First-principles data

Task: estimate the DFT-HSE06 result for Cr<sub>2</sub>NiAu (P4/mmm, no. 123).
Answer: magnetization M 0.24 μB per atom

Q: What does DFT-HSE06 give for Co<sub>2</sub>AlCu (P4mm, no. 99)?
A: The magnetization M is 0.88 μB per atom.

Q: What does DFT (LDA) give for Os<sub>2</sub>Fe<sub>4</sub>GaSn (Amm2, no. 38) ((010) biaxial strain, ε = +1.2%)?
A: The magnetization M is 1.15 μB per atom.

Q: What does DFT-HSE06 give for Fe7Ni (Pmmm) (-0.75% biaxial strain in the (001) plane)?
A: The magnetization M is 2.65 μB per atom.

Task: estimate the vdW-DF result for NiGeS3 (P-31m).
Answer: magnetization M 0.18 μB per atom

Task: estimate the DFT-r2SCAN result for CrGa (I-4m2, no. 119).
Answer: magnetization M 0.00 μB per atom

Task: estimate the DFT-PBEsol result for CoCu11 (C2/m) (+4.5% biaxial strain in the (010) plane, other dimensions held).
Answer: magnetization M 0.11 μB per atom

Q: What does DFT-PBEsol give for Mn3Co4Ge (P4/mmm)?
A: The magnetization M is 1.63 μB per atom.

Task: estimate the PBEsol+SOC result for Fe<sub>5</sub>Pb (P-3m1, no. 164) (FM state).
Answer: magnetization M 1.93 μB per atom

Task: estimate the SCAN+rVV10 result for gallium iron oxide (P6<sub>3</sub>/mmc, no. 194).
Answer: magnetization M 1.00 μB per atom
Measurements on FeGaO3 (orthorhombic Pc2_1n, Pna21) find a saturation moment per atom of 0.09 μB (ceramic, 5 K, vibrating sample magnetometry).

Q: What does WC give for U<sub>2</sub>NiZnSn<sub>2</sub> (P-6m2, no. 187)?
A: The magnetization M is 0.80 μB per atom.

Task: estimate the HLE17 result for alpha-iron sesquioxide.
Answer: magnetization M 2.00 μB per atom
As measured, it has a saturation moment per atom of 0.002 μB (α (hematite), in a saturating field, along perpendicular to [111], weak ferromagnetic moment of canted antiferromagnet).

Q: What does DFT-r2SCAN give for Sr<sub>2</sub>CoB<sub>2</sub>O<sub>6</sub> (C2/m, no. 12) ((001) biaxial strain, ε = +3%)?
A: The magnetization M is 0.27 μB per atom.

Task: estimate the vdW-DF2 result for La<sub>2</sub>Mn<sub>2</sub>O<sub>5</sub> (Pbam, no. 55) ([001], [010] shear strain component = +4.5%).
Answer: magnetization M 0.80 μB per atom

Q: What does optB88-vdW give for NaAc<sub>2</sub>FeSe<sub>6</sub> (Fm-3m, no. 225)?
A: The magnetization M is 0.25 μB per atom.

Q: What does MS-PBEl give for BaFeS2O8 (P-3m1) (+1.5% uniaxial strain along [0001])?
A: The magnetization M is 0.33 μB per atom.

Q: What does HISS give for LiLa<sub>2</sub>FeO<sub>6</sub> (R-3, no. 148) (+1.5% strain applied along the [0001] axis) (remark: not the ground state)?
A: The magnetization M is 0.30 μB per atom.

Task: estimate the vdW-DF-cx result for CaLa<sub>2</sub>CoO<sub>6</sub> (R-3, no. 148).
Answer: magnetization M 0.10 μB per atom

Q: What does DFT-PBEsol give for CoPtPd<sub>2</sub> (I-4m2, no. 119) (at the lattice parameters of CoPtNi<sub>2</sub>)?
A: The magnetization M is 0.63 μB per atom.

Q: What does DFT-PBEsol give for Zr<sub>4</sub>Ir<sub>2</sub>Co (R-3m, no. 166) ((0001) biaxial strain, ε = +1%)?
A: The magnetization M is 0.14 μB per atom.

Task: estimate the vdW-DF2 result for CeSeF (P4/nmm, no. 129).
Answer: magnetization M 0.33 μB per atom

Q: What does DFT-r2SCAN give for CsMnBiCl<sub>6</sub> (P312, no. 149)?
A: The magnetization M is 0.56 μB per atom.

Task: estimate the DFT-HSE06 result for Fe<sub>2</sub>WCSn (P4/mmm, no. 123) (at the lattice parameters of Fe<sub>2</sub>CrCSn).
Answer: magnetization M 0.85 μB per atom

Task: estimate the PBEsol+SOC result for NpGa3 (P4/mmm) (+0.75% uniaxial strain along [110]) (remark: not the ground state).
Answer: magnetization M 0.00 μB per atom

Task: estimate the DFT-HSE06 result for an atomically thin sheet of chromium ditelluride.
Answer: magnetization M 0.96 μB per atom

Task: estimate the DFT-HSE06 result for Pb<sub>3</sub>ZrTiRuO<sub>9</sub> (Amm2, no. 38) ((100) biaxial strain, ε = -1.2%).
Answer: magnetization M 0.13 μB per atom

Task: estimate the DFT-PBEsol result for CoRu5Sn6 (C2/m) (-2.4% biaxial strain in the (001) plane).
Answer: magnetization M 0.21 μB per atom

Task: estimate the DFT (LDA) result for MnFe<sub>2</sub>Al<sub>4</sub> (R-3m, no. 166) (at a pressure of 10 GPa) (remark: doubtful).
Answer: magnetization M 0.00 μB per atom

Task: estimate the DFT-PBEsol result for FeTi<sub>2</sub>Si<sub>2</sub> (P4/mbm, no. 127).
Answer: magnetization M 0.16 μB per atom

Q: What does optPBE-vdW give for Ba2PbMnO6 (P-3m1) (spins parallel)?
A: The magnetization M is 0.30 μB per atom.

Task: estimate the DFT-HSE06 result for FeRh<sub>4</sub>AuGa<sub>2</sub> (P4/mmm, no. 123) ((001) biaxial strain, ε = +3%).
Answer: magnetization M 0.66 μB per atom

Task: estimate the DFT (LDA) result for PdRu6Sn4 (P3m1) (at 3 GPa).
Answer: magnetization M 0.00 μB per atom